InAs, (110) surface, thickness t = 12.9 Å | DFT-PBE | calculated energy band gap: 0.55 eV [experiment: bulk InAs (F-43m): band gap 0.36 eV]
ZrS2 (space group P21/c), (010) surface, thickness t = 9.5 Å | DFT-PBEsol | ionization potential: 4.14 eV [experiment: ZrS2 (P-3m1): ionisation energy 6.9 eV (single crystal, (001) face, photoemission threshold)]
PdCo5NiAgIn4 (space group Pmm2) | SevenNet-0 (machine-learned potential) | ω_max(Γ) of the simulation cell: 246.5 1/cm
TaNbW2S8 (space group Imm2), neutral tungsten vacancy, periodic cell with 24 atoms | DFT (LDA) | DOS within ~0.4 eV of E_F: 0.515 states/eV per atom
Ta2WMoC4 (space group C2), phosphorus at the carbon position (next to 2 Mo, 3 Ta and 1 W), 1-in-12 replacement | DFT-PBEsol | DOS within ~0.4 eV of E_F: 0.484 states/eV per atom
In3AlN4 (space group Pm) | DFT-PBE | V/N: 14.5 Å3/atom
FeRh, film with its surfaces parallel to the (110) planes, around 8 angstroms thick, outermost iron swapped out for titanium | DFT-PBE | WF: 4.45 eV
Ni6In2BiSb (space group Pmm2) | DFT-PBE (remark: doubtful: it includes the strain energy of another functional's geometry) | enthalpy of formation: -0.01 eV atom⁻¹
LiF, film with its surfaces parallel to the (001) planes, around 10 angstroms thick, outermost lithium swapped out for silver | DFT (LDA) | ionization potential: 5.17 eV
BiSbSeTe2, freestanding sheet | DFT-PBEsol | electron affinity (EA): 4.49 eV
Ba2ZnWO6 (space group Fm-3m), neutral zinc-on-tungsten antisite, 40 atoms per supercell, pure elements as reference | DFT-PBEsol | E_form: 10.41 eV
HgGeNAs (space group P3m1), (11-20) surface, thickness t = 7.7 Å | DFT-PBE | ionization potential: 5.18 eV
TaNbCN (space group R3m) | DFT-PBE | DOS within ~0.2 eV of E_F: 0.286 states/eV per atom | mean Fermi velocity ⟨v_F⟩: 7.921 10⁵ m/s
L10 NiCu, (110) surface, thickness t = 3.5 Å | SevenNet-0 (machine-learned potential) | surface energy σ: 1.85 J m⁻²
WSSe (space group P-3m1), freestanding sheet, 1-layer slab | rSCAN | calculated lowest direct band-gap energy E_dir: 1.919 eV [experiment: WSSe (alloy, P63/mmc): optical gap 1.77 eV (1 layer, micro-photoluminescence peak)]
HfZrSe4 (space group P-3m1), neutral native zirconium interstitial, periodic cell with 24 atoms | rev-vdW-DF2 | calculated energy of the lowest unoccupied state relative to the highest occupied state: 0.000 eV